First-principles data

Task: estimate the HSE06 result for SbBrF2 in Pmn21.
Answer: computed bandgap 4.97 eV

Task: estimate the HSE06 result for CsHgSO<sub>4</sub> in C2/m, no. 12.
Answer: computed bandgap 4.46 eV

Task: estimate the r²SCAN+rVV10 result for Ba2CaBr3Cl3 in P-62m.
Answer: computed bandgap 4.04 eV

Task: estimate the HSE06 result for RbIrSeS in P3m1, no. 156.
Answer: computed bandgap 2.18 eV

Q: What does HSE06 give for α-quartz GeO<sub>2</sub> in P3<sub>1</sub>21, no. 152?
A: The computed bandgap is 5.47 eV.
In experiments on it, the band gap is 6.6 eV (hexagonal, quartz type).

Q: What does r2SCAN give for NaGaH<sub>4</sub> in I4<sub>1</sub>/a, no. 88?
A: The computed bandgap is 4.29 eV.

Task: estimate the HSE06 result for LiCuIn2O4 in P-3m1.
Answer: computed bandgap 1.79 eV

Task: estimate the HSE06 result for K<sub>2</sub>ZnCH<sub>6</sub> in Pnma, no. 62.
Answer: computed bandgap 5.35 eV

Q: What does r2SCAN give for Th<sub>3</sub>ZrO<sub>8</sub> in I-42m, no. 121?
A: The computed bandgap is 4.95 eV.

Task: estimate the HSE06 result for AgHgSI in P212121.
Answer: computed bandgap 2.47 eV

Q: What does HSE06 give for LiYCu<sub>2</sub>As<sub>2</sub> in P-3m1, no. 164?
A: The computed bandgap is 0.00 eV.

Task: estimate the HSE06 result for Bi2Te3 in C2/m.
Answer: computed bandgap 0.58 eV
Experiment gives Bi2Te3 (R-3m) a band gap of 0.13 eV (298 K).

Q: What does r2SCAN give for Li<sub>2</sub>IrH in Immm, no. 71?
A: The computed bandgap is 0.00 eV.

Task: estimate the r2SCAN result for Tl5Se3 in R-3m.
Answer: computed bandgap 0.00 eV

Task: estimate the r2SCAN result for ThPd2B2C in I4/mmm.
Answer: computed bandgap 0.00 eV
Measurements on it find a band gap of 0 eV (LuNi2B2C type, a metal, no gap).

Task: estimate the DD-r²SCANH with spin-orbit coupling result for tetragonal YPO<sub>4</sub>.
Answer: computed bandgap 9.74 eV
As measured, it has an optical gap of 8.55 eV (powder, 7 K, exciton peak in VUV luminescence excitation spectrum).